Within GGA-PBEsol, zinc-blende InSb (F-43m) is found to have a Voigt–Reuss–Hill shear modulus of 20.73 GPa, an E_VRH of 53.51 GPa, an elastic stiffness c11 of 61.04 GPa, an elastic stiffness c12 of 33.37 GPa, an elastic stiffness c44 of 27.18 GPa and a Poisson's ratio νH in the Hill approximation of 0.291. Experiment gives it a shear modulus of 22.1 GPa (isotropic average of measured elastic constants), a Young's modulus of 61.9 GPa (zincblende, isotropic polycrystal average), a C11 of 69.18 GPa (sphalerite, single crystal, extrapolated to 0 K), a C12 of 36.5 GPa (cubic), a C44 of 31.32 GPa (zincblende, extrapolated to 0 K from 4.2 K, at 10 MHz, ultrasound) and a Poisson's ratio of 0.298 (isotropic average of measured elastic constants). CoAl5 (P2/m, No. 10) was studied in MACE-MPA-0 (machine-learned potential), where its compression modulus equals 103 GPa. LiBC (P6_3/mmc, No. 194) was studied in HSE06@PBE, where its calculated bandgap energy equals 1.63 eV. Within optB88-vdW, InAlP2 (P-4m2, No. 115) is found to have an atomic volume of 23.6 A^3/atom. Within r²SCAN, fluorite-type NbH2 is found to have a bulk resistivity at room temperature of 13.2 μΩ-cm. Within LDA, RbNa5 (P-3m1, No. 164) (remark: doubtful: it includes the strain energy of another functional's geometry) is found to have a mixing energy relative to Rb and Na in the Im-3m structure of 28.80 meV per atom. Within GGA-PBE, rock-salt BaO (Fm-3m) is found to have a Voigt–Reuss–Hill shear modulus of 34.55 GPa, an E_VRH of 89.15 GPa, an elastic stiffness c11 of 114.8 GPa, an elastic stiffness c12 of 48.80 GPa and an elastic stiffness c44 of 35.62 GPa. Measurements on it find a shear modulus of 36 GPa (cubic, single crystal, 298 K, Hill average from single-crystal moduli), a C11 of 121 GPa (rocksalt), a C12 of 50 GPa and a C44 of 35.5 GPa (single crystal, 293 K, ultrasonic). γ-TiAl (P4/mmm) (at 2 GPa) was studied in PET-OMAD-S (machine-learned potential), where its Voigt–Reuss–Hill shear modulus equals 64.99 GPa, its E_VRH equals 164.3 GPa, its elastic stiffness c11 equals 182.0 GPa, its elastic stiffness c12 equals 64.56 GPa, its elastic stiffness c13 equals 94.04 GPa and its elastic stiffness c33 equals 179.3 GPa. As measured, TiAl (L1_0 (gamma), P4/mmm) at ambient pressure has a Young's modulus of 174.1 GPa (polycrystal, 298 K, single-phase, composition off-stoichiometric, electropolished, tensile test). As measured, TiAl (γ, P4/mmm) at ambient pressure has a shear modulus of 75.7 GPa (298 K). WC-type MoP was studied in GGA-PBEsol, where its product of resistivity and electron mean free path in the ab plane equals 12.41 10⁻¹⁶ Ω m² and its (ρλ)_c equals 8.840 10⁻¹⁶ Ω m². Within GGA-PBEsol, half-Heusler TiCoSb ((001) plane strained biaxially by +2.4%) is found to have a static εr of 32.3. Within LDA, GaBP2 (P3m1) (+3.6% biaxial strain in the (0001) plane, other dimensions held) is found to have a calculated Eg (direct) of 0.695 eV. Within GGA-PBEsol, MoZr2C2N (P3m1, No. 156) is found to have a product of resistivity and electron mean free path in the ab plane of 14.26 10⁻¹⁶ Ω m², a (ρλ)_c of 24.39 10⁻¹⁶ Ω m², a Poisson's ratio νH in the Hill approximation of 0.241, a longitudinal acoustic velocity (polycrystalline average) of 8.102 km s⁻¹, a transverse sound velocity vt of the polycrystalline aggregate of 4.731 km s⁻¹ and an elastic Debye temperature θD of 690.3 K. Heusler HfPd2Al (under an applied pressure of 16 GPa) was studied in r²SCAN, where its atomic volume equals 15.1 A^3/atom. RuSe2 (P4_2/mnm, No. 136) was studied in GGA-PBEsol, where its calculated bandgap energy equals 0.00 eV. When RuSe2 (Pa-3) is measured, the optical gap is 1.0 eV (300 K, direct). AlB2-type YB2 was studied in GGA-PBEsol, where its density equals 5.173 g cm⁻³, its mean nearest-neighbour (NN) spacing equals 2.156 angstrom, its unit-cell edge length a equals 3.272 angstrom, its unit cell dimension c equals 3.826 angstrom and its Y-site bond length averaged over the 12 nearest neighbours equals 2.689 angstrom. Measurements on it find a density of 5.07 g/cm³ (AlB2 type, calculated from lattice constants, X-ray density) and a = 3.298 Å (AlB2 type). Within PET-OMAD-S (machine-learned potential), CaCN2 (C2/m, No. 12) is found to have a compression modulus of 71 GPa. CdZnSe2 (P3m1, No. 156) was studied in GGA-PBE, where its calculated Eg (direct) equals 0.642 eV. Experiment gives CdZnSe2 (alloy, F-43m) a band gap of 2.1 eV (experimental value quoted from Adachi's 2009 compilation). HfSiC2 (P3m1, No. 156) was studied in GGA-PBEsol, where its hole effective mass mh* harmonically averaged over directions equals 0.922 m0, its Voigt–Reuss–Hill shear modulus equals 62.58 GPa, its E_VRH equals 167.5 GPa, its elastic stiffness c11 equals 288.7 GPa and its elastic stiffness c12 equals 103.0 GPa. Within GGA-PBE, Ga4Sb3P (P-43m, No. 215) is found to have an average DOS within approximately ±0.4 eV of the Fermi level of 0.041 states/eV per atom and an excess enthalpy over a mechanical mixture of F-43m GaSb and F-43m GaP of 45.56 meV per atom. Within r²SCAN, LaCu2Si2 (I4/mmm, No. 139) is found to have an average DOS within approximately ±0.2 eV of the Fermi level of 0.270 states/eV per atom, a Drude plasma energy ħω_p averaged over directions of 4.917 eV, an intraband plasma frequency ωp (E ∥ ab) of 4.928 eV, an ωp ∥ c of 4.896 eV, a bulk resistivity × MFP, directional mean of 16.04 10⁻¹⁶ Ω m² and a product of resistivity and electron mean free path in the ab plane of 16.71 10⁻¹⁶ Ω m². Within PET-OMAD-S (machine-learned potential), YRh3Al (Pm-3m, No. 221) is found to have a Voigt–Reuss–Hill shear modulus of 40.37 GPa, an E_VRH of 110.1 GPa, an elastic stiffness c11 of 294.9 GPa, an elastic stiffness c12 of 53.29 GPa, an elastic stiffness c44 of 15.17 GPa and a Poisson's ratio νH in the Hill approximation of 0.363. Within GGA-PBEsol, 3C-SiC (F-43m, No. 216) (+1.2% axial strain in the [110] direction) is found to have a lowest zone-centre optic mode frequency (negative when imaginary) of 774.5 cm-1. Cu2ZnGeS4 (I-42m, No. 121) (in the Cu2ZnGeSe4 lattice) was studied in r²SCAN (remark: doubtful: the gap is so narrow that the bands may be crossed or inverted), where its calculated bandgap energy equals 0.13 eV. Measurements on unstrained Cu2ZnGeS4 (stannite, I-42m) find a band gap of 2.25 eV (300 K, direct). Pb (Fm-3m, No. 225) was studied in EAM (force field), where its atomic volume equals 30.3 A^3/atom. Measurements on it find a volume of 30.33 Å³/atom (diffraction).